First-principles data

compound  space group  system  functional  remark  result  experiment
Cd3SSe2  No. 146  -  Stillinger-Weber (force field)  -  volume 26.7 Å³ per atom  -
KO3Br  No. 160  (11-20) facet, 17.8 Å thick  r²SCAN+D3(BJ)-ATM  -  surface energy 0.27 J/m²  -
Bi2Sb2Se3Te3  Pm  sheet, 2 layers  r²SCAN+D4  doubtful  electron affinity 4.91 eV  -
FeB-type manganese monoboride  No. 62  -  r²SCAN  -  density of states within about 0.2 eV of the Fermi level 0.212 states/eV per atom; spin polarisation near the Fermi level -10.42 %; largest spin moment on one atom 2.220 μB  -
intermetallic Fe2Co2PtNi  No. 38  -  GGA-PBEsol  -  net magnetic moment 1.62 μB per atom  -
ordered WGe0.5Si1.5  No. 38  V_{W}^{0} (next to 2 Ge and 8 Si), 36-atom simulation cell, with respect to the elemental phases  PET-OMat-S (machine-learned potential)  -  formation energy 3.04 eV  -
C49 titanium disilicide  No. 63  (100) facet, 5.3 Å thick  GGA-PBEsol  -  mean distance to the nearest neighbour 2.500 Å; distance between the film's outermost nuclei 3.957 Å; shortest distance between two atoms 2.446 Å  -
beta-trisilicon tetranitride  -  -  HSE06@PBE  -  calculated band gap 5.72 eV  Si3N4 (amorphous): band gap 5.0 eV (approximate value)
intermetallic CoFe  No. 166  -  GGA-PBEsol  -  lattice constant a 2.493 Å; lattice constant c 12.09 Å  -
intermetallic AgIn  No. 187  (11-20) facet, 8.1 Å thick  WC  doubtful  density of states within about 0.2 eV of the Fermi level 0.259 states/eV per atom  -
α-cobalt metal  -  (0001) facet, 10.1 Å thick  r²SCAN  -  work function 5.00 eV  work function 5.1 eV (hcp, (0001) face, 300 K, photoemission)
Mg2CdCl6 (magnesium cadmium chloride)  No. 162  -  PBEsol+D3(BJ)  -  shear modulus (Hill average) 13.48 GPa; Young's modulus (Hill average) 34.43 GPa; highest zone-centre vibration of the computed cell 322.2 cm⁻¹; Poisson's ratio (Hill average) 0.277  -
alpha-quartz silicon(IV) oxide  No. 154  (0001) facet, 12.7 Å thick  r²SCAN  -  ionization potential 8.71 eV  SiO2 (amorphous): ionisation energy 9.4 eV
ordered Ga0.6Al0.4As  No. 160  Se_{As} (site 1 of 5), substitution level 1/20  PBE+D3(BJ)  -  calculated widest gap near the Fermi level 0.657 eV; calculated gap between filled and empty levels 0.000 eV  Ga0.6Al0.4As (alloy, F-43m): band gap 1.92 eV (film, 296 K, band-edge photoluminescence peak energy, composition by AES)
GaTlSSe  -  Tl_{Ga}^{0} in a sheet, 36-atom simulation cell, with respect to the elemental phases  PET-MAD-S 1.6 (machine-learned potential)  -  formation energy -0.03 eV  -
Mo2SSe3  P2/m  sheet, 2 layers  HSE06@PBE  -  calculated band gap 1.68 eV  -
In2PBr  No. 31  -  PET-OMat-S+D3(BJ) (machine-learned potential)  -  volume 28.9 Å³ per atom  -
ordered Ga0.25Al0.75As  No. 10  -  GGA-PBE  -  density of states within about 0.4 eV of the Fermi level 0.330 states/eV per atom  -
ordered K0.25Na0.75H  No. 221  -  GGA-PBEsol  -  elastic Debye temperature 438.4 K  -
TaS2 (tantalum disulphide)  -  two-dimensional crystal  GGA-PBEsol  -  lattice constant a 3.296 Å; mean distance to the nearest neighbour 2.460 Å; height between the outermost atoms 3.119 Å; mean distance from Ta to its 6 nearest neighbours 2.460 Å  -
Na6AsPS4Se4  No. 1  -  PET-OMAD-S (machine-learned potential)  -  volume 22.6 Å³ per atom  -
SnTiS2Te2  No. 156  S_{i}^{0}, 24-atom simulation cell, with respect to the elemental phases  GGA-PBEsol  doubtful: it includes the strain energy of another functional's geometry  formation energy -0.15 eV  -
germanane (germanium monohydride)  No. 164  two-dimensional crystal, 2 layers thick  r²SCAN+rVV10  -  height between the outermost atoms 8.826 Å; mean spacing of the layers 5.016 Å  -
BiSbTe3  No. 160  two-dimensional crystal, 3 layers thick  PBE+D3(BJ)  doubtful  electron affinity 4.35 eV  -